Computed values

| compound | space group | system | method | remark | result | experiment |
|---|---|---|---|---|---|---|
| Ba2IrO4 | I4/mmm | +1.5% uniaxial strain along [100] | MACE-MPA-0 (machine-learned potential) | - | volume 16.1 Å^3/atom | - |
| rhombohedral indium aluminum gallium oxide (In2AlGaO6) | No. 146 | - | PET-MAD-S 1.6 (machine-learned potential) | - | volume 10.6 Å^3/atom | - |
| A-type Y2O3 | P-3m1 | - | DFT-PBE | without LO-TO splitting | highest Γ-point phonon frequency 485 1/cm | Y2O3 (Ia-3): highest zone-centre phonon = 592 cm⁻¹ (powder, Raman) |
| luzonite-type Ga3AlAs4 | - | +2.4% (001) biaxial strain, out-of-plane dimension fixed | DFT (r2SCAN) | - | effective mass of electrons 0.06 m_0 | - |
| tetragonal barium hafnium sulfide (Ba2HfS4) | No. 139 | +1.5% (100) biaxial strain, out-of-plane dimension fixed | DFT (LDA) | - | calculated band-gap energy 0.75 eV | - |
| monoclinic Cu-Al compound CuAl3 | No. 12 | +2.4% uniaxial deformation along [100], cell otherwise fixed | MACE-MPA-0 (machine-learned potential) | without LO-TO splitting | highest Γ-point phonon frequency 290 1/cm | - |
| orthorhombic In2Ga3P4As | No. 44 | - | PET-OMat-S+D3(BJ) (machine-learned potential) | - | lowest zone-center optical phonon frequency (negative if imaginary) 54.13 1/cm | - |
| tetragonal calcium titanate (CaTiO3) | No. 99 | - | hybrid DFT (HSE06) | - | calculated band-gap energy 3.77 eV | CaTiO3 (Pnma): band gap = 3.6 eV (approximate) |
| monoclinic hafnium titanium nitride (HfTi2N3) | No. 12 | +3% biaxial strain parallel to (001) | DFT-PBEsol | - | volume 10.5 Å^3/atom | - |
| Pd2GeSi | P4mm | - | PET-OMat-S (machine-learned potential) | without LO-TO splitting | highest Γ-point phonon frequency 287 1/cm | - |
| rhombohedral scandium indium nitride (Sc3InN4) | No. 166 | +1.6% uniaxial strain parallel to [0001] | DFT-PBEsol | - | effective mass of electrons 0.41 m_0 | - |
| trigonal PbTaCSn | No. 156 | - | DFT-PBEsol | - | electronic DOS in a window of about ±0.2 eV centered on the Fermi energy 0.630 states/eV per atom | - |